Simulation summary

Mg3ZnO4 in Amm2
functional: PW91
alloy formation enthalpy from the P42/mnm parent compounds ZnO and MgO: -5.491 meV/atom

Bi2Te3 in R-3m, sheet, 1 layer
functional: HSE06@PBE
electron affinity: 4.12 eV
experimental value: Bi2Te3 (R-3m): electron affinity 5.2 eV

Mo3TaS5Se3 in #156
functional: DFT (PBEsol)
computed highest occupied to lowest unoccupied eigenvalue gap: 0.000 eV

PbSrF4 in #166
functional: DFT (PBEsol)
remark: without LO-TO splitting
ω_max(Γ): 304 cm-1

antifluorite Li2Te in Fm-3m, (111) surface, 14.9 Å film
functional: PBE+D3(BJ)+SOC
electron affinity: 1.73 eV

NiCoGeSi in #25, (110) facet, 8.9 Å film
functional: DFT (r2SCAN)
work function φ: 4.84 eV

TaHfC2 in #166, N_C center, 7.14% N
functional: DFT (LDA)
DOS near EF (about ±0.4 eV): 0.270 states/eV per atom

Al3PSb2 in #8, Hg_Al center (next to 2 P and 2 Sb), 1 in 15
functional: PET-OMat-S (machine-learned potential)
energy of substitution: 1.10 eV

ordered CdTe0.25Se0.75 in #215
functional: DFT (LDA)
V/N: 28.7 A^3/atom

Zn2Mg5O7 in #12
functional: rigid-ion Morse (force field)
shear modulus (VRH average): 104.1 GPa
E_VRH: 260.4 GPa

Ni5CoFe2 in #47, Al_Fe center, 1 in 8
functional: DFT (r2SCAN)
remark: doubtful: it includes the strain energy of another functional's geometry
energy of substitution: -0.88 eV

Ga2In2Se3Te in #156, neutral In_Ga center (next to 1 In and 3 Se), 32-atom cell
functional: r²SCAN0
computed maximum gap around the Fermi energy: 1.891 eV
computed highest occupied to lowest unoccupied eigenvalue gap: 1.891 eV

Al2ScYN4 in #25
functional: PET-OMat-S+D3(BJ) (machine-learned potential)
max. Γ phonon freq. (computed cell): 715.3 cm-1

ZnBaF4 in #36
functional: DFT (r2SCAN)
cell length a: 4.212 Å
b lattice parameter: 14.50 Å
cell parameter along the c axis: 5.822 Å
density: 5.206 g/cc
mean nearest-neighbour distance: 2.107 Å
shortest interatomic distance: 1.964 Å
experimental value: a = 4.19, b = 14.518, c = 5.836 Å (50 K, diffraction, on the paper's own axes)

ordered Cd0.8Hg0.2Te in #44
functional: Stillinger-Weber (force field)
shear modulus (VRH average): 18.73 GPa
E_VRH: 49.00 GPa
ν_VRH: 0.308
longitudinal acoustic velocity (polycrystalline average): 3.273 km s⁻¹
polycrystalline shear wave velocity: 1.723 km s⁻¹
θD from the mean sound velocity: 177.2 K

ordered Si0.5Ge0.25Sn0.25 in #156, Ga_Si center (next to 3 Si and 1 Sn), 25% Ga
functional: revTPSS
DOS near EF (about ±0.4 eV): 0.209 states/eV per atom

marcasite-type RuTe2 in Pnnm, (100) surface, 5.3 Å film
functional: DFT (PBE)
work function φ: 4.63 eV

MoSe2, sheet
functional: DFT (PBE)
electron affinity: 3.67 eV

CaF2-type CoSi2
functional: LDA (VWN)
electronic DOS g(EF): 0.350 states/eV per atom
average electron speed at the Fermi level: 7.459 10⁵ m/s

Au4InCuNi6 in #25
functional: DFT (PBEsol)
ΔHf: 0.13 eV atom⁻¹

α-Bi2Pd in C2/m, (001) surface, 16.8 Å film
functional: DFT (r2SCAN)
work function φ: 4.20 eV

gamma-PbCsI3 in #62, (010) facet, 4.9 Å film
functional: PET-OMAD-S (machine-learned potential)
surface energy σ: 0.11 J/m2

LuLaB8 in Pmc21
functional: MACE-MPA-0 (machine-learned potential)
ΔHf: -0.57 eV atom⁻¹

brucite MgH2O2 in P-3m1
functional: PBE+D3(BJ)
cell length a: 3.158 Å
cell parameter along the c axis: 4.603 Å
density: 2.436 g/cc
mean nearest-neighbour distance: 1.197 Å
average layer-to-layer distance: 4.603 Å
experimental value: a = 3.142, c = 4.766 Å (diffraction), density 2.368 g/cm³ (brucite, X-ray density)

AuYGe in #186, (11-20) facet, 4.5 Å film
functional: PET-OMAD-S (machine-learned potential)
surface energy σ: 1.34 J/m2

Ag2S in #63, (010) facet, 3.5 Å film
functional: HSE06@PBE
ionization potential: 6.74 eV

3R-MoS2, two-dimensional structure, 3 layers
functional: DFT (LDA)
remark: doubtful
ionization potential: 5.41 eV
experimental value: MoS2 (2H monolayer, P63/mmc): ionisation energy 6.02 eV (monolayer, UPS)

NbTa2Si6 in #21
functional: DFT (PBEsol)
DOS near EF (about ±0.2 eV): 0.347 states/eV per atom

ZnMg3S2O2 in #65
functional: BLYP+D3
remark: doubtful: the cell and its end members may not have kept one structure
alloy formation enthalpy from the Cmmm parent compounds Mg3ZnO4 and Mg3ZnS4: 329.0 meV/atom

AlMoGe in #153, Sb_Ge center, 1 in 9
functional: DFT (PBEsol)
cell length a: 4.824 Å
cell parameter along the c axis: 6.707 Å
doped-site bond distance d_avg, averaged over the 10 nearest neighbours: 2.778 Å
volumetric strain based on volume per atom: 1.650 %

WGeSi in #42
functional: MACE-MPA-0 (machine-learned potential)
ΔHf: -0.13 eV atom⁻¹

rock-salt TiN in #225, (110) facet, 10.4 Å film
functional: WC
remark: doubtful: it includes the strain energy of another functional's geometry
surface energy σ: 3.14 J/m2